Simulation summary

Crystal	Space group	Theory	Remark	Result	expt.
Ti₂GeN	R-3m	DFT (r2SCAN)	-	reflectance (λ = 450 nm) 49 %; reflectance (λ = 550 nm) 55 %; reflectance (λ = 633 nm) 52 %; reflectance (λ = 650 nm) 50 %	-
CuGa₂GeO₆	P1	DFT (r2SCAN)	-	distance between the nearest germanium and oxygen atoms 1.85 Å; distance between the nearest gallium and oxygen atoms 1.89 Å; distance between the nearest copper and oxygen atoms 1.93 Å	-
Fr₂NaBiBr₆	Fm-3m	r²SCAN + SOC	-	spin-splitting energy ΔE (VB) 0.00 meV; linear-in-k valence-band spin-splitting parameter 0.00 eV Å; conduction band spin-splitting energy 0.00 meV; k-linear conduction-band spin-splitting coefficient 0.00 eV Å	-
ScTi₂B₆	P6/mmm	DFT (r2SCAN)	-	imaginary part of the interband dielectric function at 0.5 eV 6.5; imaginary part of the interband dielectric function at 0.75 eV 7.7; imaginary part of the interband dielectric function at 1 eV 11; imaginary part of the interband dielectric function at 1.25 eV 17; imaginary part of the interband dielectric function at 1.5 eV 19; imaginary part of the interband dielectric function at 2 eV 20	-
CsYHgSe₃	Cmcm	r²SCAN+rVV10	-	B/G 1.55; P-wave velocity V_P 2.97 km/s; speed of sound (transverse waves) 1.75 km/s; average sound speed v_avg 1.94 km/s; Debye temperature T_D 184 K; lower limit of lattice thermal conductivity 0.37 W m-1 K-1	-
KFe₂PdBr₈	Cm	r²SCAN+U+rVV10	-	net magnetization 0.23 T	-
Ho₄NiGa₁₂	Im-3m	DFT (r2SCAN)	-	optical dielectric constant (real part, 633 nm) -5.0; imaginary permittivity ε″ at 633 nm 33	-
NiP₂O₇	P2₁	r²SCAN+U	-	dE_g/dP 51.8 meV/GPa; calculated hydrostatic deformation potential of the gap (dE_g/dlnV) -4.29 eV; calculated a_V (lowest direct gap) -4.36 eV; bulk modulus (K) 82.9 GPa	-
Y₂Ti₄Si₃N₃	C2/c	DFT (r2SCAN)	-	density of states at the Fermi level 0.45 per eV per atom	-
Fe	Cmcm	DFT (r2SCAN)	-	per-atom electron population of the occupied Fe(3d) states 6.7; mean energy of the filled iron 3d states measured from the Fermi level -2.70 eV	-
C16H19BrO3	P-1	r²SCAN+rVV10	-	formation enthalpy -0.22 eV atom⁻¹	-
Zn₂ScO₂(PO₄)	C2/c	DFT (r2SCAN)	-	density of states effective mass for electrons 0.46 mₑ; effective density of states in the conduction band at 300 K 7.9e+18 per cm³; energy difference between the first and second conduction bands 1.08 eV; m_h* 1.7 mₑ; DOS effective mass m*_DOS (holes) 2.6 mₑ; effective density of states at the valence band edge at 300 K 1.1e+20 per cm³	-
V3AsN	Cmcm	DFT (r2SCAN)	metallic, and in good metals electrons carry most of the heat	B/G 1.97; P-wave velocity V_P 6.34 km/s; speed of sound (transverse waves) 3.49 km/s; average sound speed v_avg 3.89 km/s; Debye temperature T_D 504 K; lower limit of lattice thermal conductivity 1.4 W m-1 K-1	Debye temperature = 364 K (polycrystal, calorimetric, T^3 term of low-temperature heat capacity)
Nb₂CoGa₃	P6₃/mmc	DFT (r2SCAN)	-	density of states at the Fermi level 0.44 per eV per atom	-
Ba₃Ag₃Al₈	Immm	DFT (r2SCAN)	-	partial DOS of Ba 5d states at E_F per eV and Ba atom 0.46; partial DOS of Ag 4d states at E_F per eV and Ag atom 0.030; partial DOS of Al 3p states at E_F per eV and Al atom 0.22	-
Cs3Ca(AsO4)2	C2/m	hybrid DFT (HSE06)	-	calculated minimum direct band gap 1.51 eV	-
Ba₆Mo₃O₁₄	P3	hybrid DFT (HSE06)	-	calculated E_g 1.38 eV	-
LaBi₃O₄Cl₄	Amm2	DFT (r2SCAN)	-	V_zz(La) -3.59 ×10²¹ V/m²; La-site field-gradient asymmetry parameter 0.35; magnitude of the La quadrupole coupling constant 17.9 MHz; position of the highest-frequency peak in the lanthanum NQR spectrum 3.79 MHz	-
Y₂FeSi₄	Amm2	DFT (r2SCAN)	-	B_0 84 GPa	-
Mg₂HfSn	P4/mmm	DFT (r2SCAN)	-	imaginary part of the interband dielectric function at 0.5 eV 23; imaginary part of the interband dielectric function at 0.75 eV 19; imaginary part of the interband dielectric function at 1 eV 18; imaginary part of the interband dielectric function at 1.25 eV 18; imaginary part of the interband dielectric function at 1.5 eV 21; imaginary part of the interband dielectric function at 2 eV 17	-
Sc₅Ru₃	P6₃/mcm	DFT (r2SCAN)	-	average net Bader charge per Sc atom 1.40 e; average net Bader charge per Ru atom -2.33 e	-
C₁₄H₁₀O₅	P-1	r²SCAN+rVV10	-	valence-band separation E_v1 − E_v2 0.04 eV	-
BaSrCoO₄	P2₁/m	r²SCAN+U	-	energy separation to the next valence band of the same spin 0.00 eV	-
CsTeF₅	Pnma	DFT (r2SCAN)	-	valence-band separation E_v1 − E_v2 0.00 eV	-
MgAgAs-type LuAuSn	-	DFT (r2SCAN)	-	per-atom electron population of the occupied Sn(5s) states 1.4; mean energy of the filled tin 5s states measured from the valence band edge -7.98 eV; per-atom electron population of the occupied Sn(5p) states 3.1; mean energy of the filled tin 5p states measured from the valence band edge -3.01 eV	-
Rb₃Cu₃As₂	R-3m	hybrid DFT (HSE06)	-	calculated minimum direct band gap 2.09 eV; calculated band gap in the presence of spin-orbit coupling 2.08 eV	-
MnP₄O₁₂	P2₁	r²SCAN+U	-	Curie temperature 3.9 K; MFA critical temperature T_c 6.2 K; Θ_CW 6.2 K; magnon energy bandwidth 2.2 meV; spin stiffness D 5.4 meV Å²; exchange constant A 0.03 pJ/m	-
CaLa₃Au₂	Pmc2₁	DFT (r2SCAN)	-	average net Bader charge per Ca atom 1.29 e; average net Bader charge per La atom 1.11 e; average net Bader charge per Au atom -2.31 e	-
PbSbSe2F	P4/nmm	r²SCAN+rVV10	-	electron effective mass in the ab plane 0.10 mₑ; effective electron mass in the c direction 15 mₑ	-
CuPd₂Te₆	P-31m	r²SCAN+rVV10	-	per-atom electron population of the occupied Te(5p) states 4.1; mean energy of the filled tellurium 5p states measured from the Fermi level -3.41 eV	-
Y₃Rh₂Ge₂	Pbcm	DFT (r2SCAN)	-	mean Y Bader volume 16.2 Å^3; mean Rh Bader volume 23.5 Å^3; mean Ge Bader volume 24.2 Å^3	-
Y₅Ru₂Pt	I4/mcm	DFT (r2SCAN)	-	average net Bader charge per Y atom 1.43 e; average net Bader charge per Ru atom -2.15 e; average net Bader charge per Pt atom -2.86 e	-